DFT results

| Formula | Symmetry | System | observed | Method | Result |
|---|---|---|---|---|---|
| MgTi₂Pt₂ | #71 | - | - | hybrid DFT (HSE06) | total magnetic moment per atom 0.30 μ_B/atom |
| Al₃SeS | #10 | - | - | vdW-DF3-opt2 | theoretical bandgap energy 0.00 eV |
| AuCd-type MoPt | - | - | - | HSE12s | atomic volume 14.8 Å3/atom |
| Al₂BiSe | #166 | - | - | DFT (r2SCAN) | density of states within about 0.2 eV of the Fermi energy 0.316 states/eV per atom |
| CsCl-type CoAl | - | shear strain of +1.2% between the [110] and [001] directions | - | vdW-DF-cx | lowest optical phonon frequency at Γ (imaginary shown as negative) 330.1 cm⁻¹ |
| PtTe | #63 | - | PtTe (P63/mmc): volume = 19.93 Å³/atom (diffraction) | DFT (r2SCAN) | atomic volume 21.9 Å3/atom |
| TaV₂Ru₃Co₃Pt₃ | #2 | - | - | hybrid DFT (HSE06) | theoretical bandgap energy 0.00 eV |
| ordered Ag₂S₀.₅Se₀.₅ | #99 | - | - | DFT (PBEsol) | ΔHf -0.02 eV/atom |
| VAu | #11 | - | - | RPA@r2SCAN | ΔHf -0.01 eV/atom |
| Mo₃Ni | #65 | - | - | DFT (r2SCAN) | density of states within about 0.2 eV of the Fermi energy 0.781 states/eV per atom; average Fermi velocity 4.689 10⁵ m/s; isotropically averaged Drude plasma energy 6.705 eV; ⟨ρλ⟩ (orientational average) 6.774 10⁻¹⁶ Ω m² |
| RbMoTeO6 | P312 | - | - | PET-OMat-S (machine-learned potential) | lowest optical phonon frequency at Γ (imaginary shown as negative) 64.46 cm⁻¹ |
| IrRh3Cu | Cm | - | - | r2SCAN+D3(BJ) | atomic volume 13.3 Å3/atom |